{"formula": "SrCuO6I", "sg": "P312", "case": "+1.5% uniaxial strain along [1-100], other dimensions held", "xc": "r2SCAN meta-GGA", "remark": "without LO-TO splitting", "highest Γ-point phonon frequency [cm^-1]": 698}
{"formula": "triclinic B₂CdO₃S₃Zr", "sg": "P1, No. 1", "xc": "HISS", "remark": "without LO-TO splitting", "highest Γ-point phonon frequency [cm^-1]": 1331}
{"formula": "GeSi2C2Sn", "sg": "P3m1", "xc": "r2SCAN meta-GGA", "remark": "without LO-TO splitting", "highest Γ-point phonon frequency [cm^-1]": 752}
{"formula": "orthorhombic InPt₂Zn", "sg": "Pmm2, No. 25", "case": "ε_biax = -0.5% in the (010) plane", "xc": "HSE06 hybrid DFT", "remark": "without LO-TO splitting", "highest Γ-point phonon frequency [cm^-1]": 190}
{"formula": "trigonal Mg₂O₄Si", "sg": "P3̄m1, No. 164", "measured": "Mg2O4Si (Fd-3m): highest zone-centre phonon 834 cm⁻¹ (Raman)", "xc": "r²SCAN+D3(BJ)-ATM", "remark": "without LO-TO splitting", "highest Γ-point phonon frequency [cm^-1]": 989}
{"formula": "tetragonal Au₂Ba₂CoO₂Se₂", "sg": "I4/mmm, No. 139", "xc": "DFT (PBEsol)", "remark": "without LO-TO splitting", "highest Γ-point phonon frequency [cm^-1]": 387}
{"formula": "AlB2-type B₂V", "case": "[0001], [11̄00] shear strain component = +4.5%", "xc": "HSE06 hybrid DFT", "remark": "without LO-TO splitting", "highest Γ-point phonon frequency [cm^-1]": 960}
{"formula": "HfMo5", "sg": "P4/mmm", "xc": "DFT (PBEsol)", "remark": "without LO-TO splitting", "highest Γ-point phonon frequency [cm^-1]": 271}
{"formula": "cubic AlCs₂F₆Rb", "sg": "Fm3̄m, No. 225", "xc": "r2SCAN meta-GGA", "remark": "without LO-TO splitting", "highest Γ-point phonon frequency [cm^-1]": 562}
{"formula": "Cd2BaP2", "sg": "I4/mmm", "measured": "Cd2BaP2 (P-3m1): highest zone-centre phonon 262 cm⁻¹ (powder, Raman)", "xc": "DFT (PBEsol)", "remark": "without LO-TO splitting", "highest Γ-point phonon frequency [cm^-1]": 253}
{"formula": "Sc2InN3", "sg": "P-3m1", "xc": "DFT (PBEsol)", "remark": "without LO-TO splitting", "highest Γ-point phonon frequency [cm^-1]": 615}
{"formula": "trigonal Ag₃As₆C₆Co", "sg": "P3̄1m, No. 162", "xc": "r2SCAN meta-GGA", "remark": "without LO-TO splitting", "highest Γ-point phonon frequency [cm^-1]": 1149}
{"formula": "rhombohedral Ca₃O₈Ta₂", "sg": "R3̄m, No. 166", "xc": "DFT (PBEsol)", "remark": "without LO-TO splitting", "highest Γ-point phonon frequency [cm^-1]": 910}
{"formula": "Ba2HfSe4", "sg": "I4/mmm", "xc": "MACE-MPA-0 (machine-learned potential)", "remark": "without LO-TO splitting", "highest Γ-point phonon frequency [cm^-1]": 202}
{"formula": "Y3Zn2CdIn6", "sg": "C2/m", "case": "+1% uniaxial strain along [010]", "xc": "DFT (PBEsol)", "remark": "without LO-TO splitting", "highest Γ-point phonon frequency [cm^-1]": 190}
{"formula": "tetragonal Ag₂RuZr", "sg": "I4/mmm, No. 139", "xc": "HSE06 hybrid DFT", "remark": "without LO-TO splitting", "highest Γ-point phonon frequency [cm^-1]": 211}